According to r²SCAN, Ni3Pd7 (space group C2/m) has a volume of 13.9 Å³/atom.
According to r²SCAN+rVV10, HfSe3 (space group P21/m) has a volume of 23.6 Å³/atom.
At the r²SCAN level, Hg4Ti2Hf (space group I4mm) shows a volume of 19.6 Å³/atom.
According to GGA-PBEsol, Cs3VTe4 (space group Pnma) has a volume of 43.0 Å³/atom.
At the HSE level, SnMgO3 (space group R3c) shows a volume of 11.1 Å³/atom.
At the GGA-PBEsol level, NiCa6Ge5 (space group P21/m) shows a volume of 23.9 Å³/atom.
According to r²SCAN+rVV10, Cs4TeO5 (space group I4) has a volume of 22.9 Å³/atom.
According to r²SCAN, AlGaOs (space group Fdd2) has a volume of 13.9 Å³/atom.
According to r²SCAN+rVV10, KLaSe2 (space group R-3m) has a volume of 31.8 Å³/atom.
At the r²SCAN level, olivine-type Mg2SiS4 (space group Pnma) shows a volume of 19.9 Å³/atom.
At the HSE06+D3 level, NiInSb2 (space group I-42d) shows a volume of 24.9 Å³/atom.
At the HSE level, InPS4 (space group I-4) shows a volume of 25.4 Å³/atom. As measured, InPS4 (I-4) has a volume of 23.87 Å³/atom (diffraction).